Calculated properties

When Ga1 In1 O6 Zn3 [R3m, rhombohedral] is calculated with DD-RSH-CAM with spin-orbit coupling, the calculated band-gap energy is 4.19 eV. Experimentally, Ga1 In1 O6 Zn3 (amorphous) has an optical gap of 2.95 eV (298 K, nominal target composition, film Zn content differs, Tauc plot).
We ran r2SCAN on Ag2FeSnS4 [I-42m] and found that its calculated band-gap energy is 0.68 eV.
When BaTeO3 [P21/m] is calculated with DD-r2SCANH with spin-orbit coupling, the calculated band-gap energy is 4.93 eV. Measurements on it find a band gap of 3.7 eV (powder, diffuse reflectance).
When Ti3GeO8 [Amm2] is calculated with r2SCANh, the calculated band-gap energy is 2.96 eV.
We ran G0W0 with spin-orbit coupling on N6 W1 Zr3 [Cmc2₁, orthorhombic] and found that its calculated band-gap energy is 2.55 eV.
We ran r2SCAN on As4 Ge1 O12 [Pbcn, orthorhombic] and found that its calculated band-gap energy is 3.23 eV.
We ran HSE06 on As1 Ga1 Ge2 [I4̄2d, tetragonal] and found that its calculated band-gap energy is 0.64 eV.
When Li2Cr3SbO8 [P63mc] is calculated with r2SCAN+U, the calculated band-gap energy is 2.45 eV.